First-principles data

tetragonal Cr4N (I41md) by r²SCAN => Cr 3d projected DOS at the Fermi level (states/eV per Cr atom) 0.46, N 2p projected DOS at the Fermi level (states/eV per N atom) 0.067
ZrPt2Zn3 (P6/mmm) by r²SCAN => ε′(633 nm) -3.7, imaginary permittivity ε″ at 633 nm 16
monoclinic Y4PdPS2 (P2/m) by r²SCAN => nearest-neighbour Y–P distance 2.80 Å, nearest-neighbour Y–S distance 2.80 Å, nearest-neighbour Y–Pd distance 2.81 Å
orthorhombic Pb2BiF11 (Ibam) by r²SCAN => 6s orbital population per Pb atom (occupied states) 0.8, mean energy of the filled lead 6s states measured from the valence band edge -7.25 eV, 6p orbital population per Pb atom (occupied states) 0.6, mean energy of the filled lead 6p states measured from the valence band edge -4.01 eV, 6s orbital population per Bi atom (occupied states) 1.8, mean energy of the filled bismuth 6s states measured from the valence band edge -7.02 eV
hexagonal Ti2Cu3Si (P63/mmc) by r²SCAN => single-crystal elastic constant C11 291 GPa, single-crystal elastic constant C12 101 GPa, single-crystal elastic constant C13 90.3 GPa, single-crystal elastic constant C33 299 GPa, single-crystal elastic constant C44 90.8 GPa
triclinic RbNaCuBr4 (P-1) by r2SCAN+U+rVV10 => distance to the convex hull 48 meV atom⁻¹, calculated density 3.81 g/cm³
triclinic Ho2Te5O13 (P-1) by r2SCAN+rVV10 => in-plane electron mass 1.5 mₑ, electron DOS mass mde 1.3 mₑ, effective density of states in the conduction band at 300 K 3.7e+19 per cm³, energy of the next conduction band above the lowest one 0.17 eV, mh* 2.4 mₑ, effective mass of holes within the layers 3.0 mₑ
monoclinic Ca2Au2GaAl3 (Cm) by r²SCAN => mean imaginary dielectric constant ε₂ due to interband transitions at wavelengths of 800 to 2500 nm 23
monoclinic Sr3UO2(TeO3)4 (C2/c) by r²SCAN => atomic volume 17.6 Å^3/atom [experiment: volume 17.24 Å³/atom (193 K, diffraction)]
orthorhombic CaPtAl (Pbcm) by r²SCAN => nearest-neighbour Pt–Al distance 2.53 Å, nearest-neighbour Ca–Pt distance 3.00 Å
monoclinic Sn3Te2S (C2/c) by r2SCAN+rVV10 => nearest-neighbour Sn–S distance 2.85 Å, nearest-neighbour Sn–Te distance 3.05 Å
Sr2Cu3SnGe4 (P-4m2) by r²SCAN => Sr 4d projected DOS at the Fermi level (states/eV per Sr atom) 0.27, Cu 3d projected DOS at the Fermi level (states/eV per Cu atom) 0.15, Sn 5s projected DOS at the Fermi level (states/eV per Sn atom) 0.066, Sn 5p projected DOS at the Fermi level (states/eV per Sn atom) 0.12, Ge 4s projected DOS at the Fermi level (states/eV per Ge atom) 0.051, Ge 4p projected DOS at the Fermi level (states/eV per Ge atom) 0.47
rhombohedral BaSrPtGe (R3m) by r2SCAN+rVV10 => average Bader charge of Ba 1.01 e, average Bader charge of Sr 0.98 e, average Bader charge of Pt -1.39 e, average Bader charge of Ge -0.60 e
orthorhombic Ni2MnS4 (Imma) by r²SCAN => formation energy from the elements -0.64 eV per atom
hexagonal CsNaSeO4 (P63) by r²SCAN => theoretical direct gap Eg^dir 4.72 eV
monoclinic Ca3CuNi2(PO4)4 (C2/c) by r2SCAN+U => average Bader volume per Ca atom 12.2 Å^3, average Bader volume per Cu atom 11.3 Å^3, average Bader volume per Ni atom 9.6 Å^3, average Bader volume per P atom 2.8 Å^3, average Bader volume per O atom 15.0 Å^3